Computed values

Ba2CrNbS6 (Fm-3m) was studied in PBEsol (remark: not the ground state), where its K_0 equals 80 GPa. Ge₄SSeTe₂ (R3m) ((0001) biaxial strain, ε = -1%) was studied in r2SCAN, where its average volume per atom equals 25.0 Å^3/atom. SO₃ (P2₁/c) ((001) biaxial strain, ε = +0.75%) was studied in r²SCAN+D3(BJ), where its unit-cell edge length a equals 6.144 angstrom, its b lattice parameter equals 4.077 angstrom, its c equals 8.939 angstrom, its ρ_calc equals 2.534 g/cm^3, its average nearest-neighbour interatomic distance equals 1.463 angstrom and its shortest O–neighbor distance in the first coordination shell equals 1.408 angstrom. Measurements on SO3 (P21/c) find a = 6.2, b = 4.06, c = 9.31 Å (X-ray diffraction, on the paper's own axes). Measurements on unstrained SO3 (asbestos-like form, P21/c) find a density of 2.42 g/cm³. Within PET-OMat-S (machine-learned potential), AuIrS₂ (R-3m) is found to have an average volume per atom of 19.6 Å^3/atom. Within HSE06, Hf₂ZrTiO₈ (Cmm2) ((001) biaxial strain, ε = +1.2%) is found to have a theoretical band gap of 4.28 eV. AlZrIn₆ (P4/mmm) (using the MgZrIn₆ cell parameters) was studied in HSE06, where its theoretical band gap equals 0.00 eV. PdPtNi₂GeSi (P4mm) was studied in PBEsol+DMFT, where its theoretical band gap equals 0.00 eV. YInSe₂ (R-3m) was studied in PET-OMat-S (machine-learned potential), where its elastic constant C44 equals 22.15 GPa, its Poisson's ratio (Voigt–Reuss–Hill average) equals 0.252, its polycrystalline P-wave velocity equals 3.561 km s⁻¹, its aggregate shear-wave velocity V_S equals 2.051 km s⁻¹ and its Debye temperature from elastic wave velocities equals 220.9 K. V₅Mo (C2/m) was studied in r2SCAN, where its average volume per atom equals 13.6 Å^3/atom. Within SG4, In₂AlN₃ (P-3m1) (biaxially strained by -2.4% in the (0001) plane, cell otherwise fixed) is found to have a theoretical minimum vertical band gap of 1.426 eV. Within r2SCAN, rock-salt MgSe ((110) biaxial strain, ε = +1.5%) is found to have an average volume per atom of 20.8 Å^3/atom. RbSnP (R3m) (using the KSnP cell parameters) was studied in DD-RSH-CAM, where its theoretical band gap equals 1.38 eV. Within HSE06, Ge3P4 (Fd-3m) is found to have a theoretical band gap of 0.00 eV. LiAgAl₂ (P4/mmm) (using the PdAgAl₂ cell parameters) was studied in SCAN, where its theoretical band gap equals 0.00 eV. Within SCAN+rVV10, Zn₅S₂Te₃ (I-4m2) is found to have a hole eff. mass (directional harmonic avg.) of 0.276 m0. CsNaZn₂P₂ (P4mm) was studied in LDA, where its theoretical band gap equals 0.50 eV. Within r²SCAN+D3(BJ), SrTeSO6 (R3) (remark: doubtful) is found to have a hole eff. mass (directional harmonic avg.) of 3.868 m0. Zr₄V₃CrGe₄ (C2/m) was studied in SevenNet-0 (machine-learned potential), where its G_H equals 39.03 GPa, its VRH Young's modulus equals 107.2 GPa, its frequency of the highest optical mode at Γ in the computed cell equals 286.5 1/cm, its Poisson's ratio (Voigt–Reuss–Hill average) equals 0.373, its polycrystalline P-wave velocity equals 5.233 km s⁻¹ and its aggregate shear-wave velocity V_S equals 2.355 km s⁻¹. Ga₂B₂AsP₃ (Pm) was studied in SevenNet-l3i5 (machine-learned potential), where its K_0 equals 105 GPa. Within SevenNet-l3i5 (machine-learned potential), PdInSb (P3m1) (remark: doubtful: it relaxed to a cell whose proportions differ from the given one's by over 8%) is found to have an E_form of -0.26 eV/atom. Within r2SCAN, YCo3B2 (P6/mmm) (at 10 GPa) is found to have a lowest q = 0 optical phonon frequency ν_opt (minus sign if imaginary) of 177.8 1/cm. Within PBEsol, Sc3C (R-3c) (remark: without LO-TO splitting) is found to have a highest-frequency Γ mode without LO–TO splitting of 438 1/cm. GaAl3As3Sb (P3m1) (+2.4% biaxial strain in the (0001) plane, other dimensions held) was studied in r2SCAN, where its lowest q = 0 optical phonon frequency ν_opt (minus sign if imaginary) equals 48.77 1/cm. calcite CaCO₃ ((10-10) biaxial strain, ε = +1.5%) was studied in evGW0@r²SCAN, where its theoretical minimum vertical band gap equals 8.699 eV. Within PBEsol, AlB₂ (P6/mmm) (+1.2% uniaxial deformation along [11-20]) is found to have a DOS within ~0.2 eV of E_F of 0.124 states/eV per atom, a total energy per atom referenced to zero strain of 2.107 meV per atom and a σ (uniaxial, tension positive) of 6.551 GPa. Within r²SCAN0, GaAl₂B₂N₅ (Imm2) is found to have a theoretical minimum vertical band gap of 5.221 eV. HfZr₂Ta₃Mn₆ (Cmmm) was studied in r2SCAN, where its theoretical band gap equals 0.00 eV. 2H-SiC (-1.2% uniaxial deformation along [1-100]) was studied in SCAN+rVV10, where its theoretical band gap equals 2.50 eV. As measured, unstrained SiC (2H, P63mc) has a band gap of 3.2 eV. Within rVV10, AuInTe₂ (P1) is found to have an average volume per atom of 31.7 Å^3/atom. LaRhAs (P63/mmc) was studied in LDA, where its theoretical band gap equals 0.00 eV. Within LDA, AuAgCl₆ (R-3) ((0001) biaxial strain, ε = -1.5%) (remark: without LO-TO splitting) is found to have a highest-frequency Γ mode without LO–TO splitting of 308 1/cm. Within rMS-RPBEl, HfZrZnIn (I4/mmm) is found to have a DOS within ~0.2 eV of E_F of 0.826 states/eV per atom.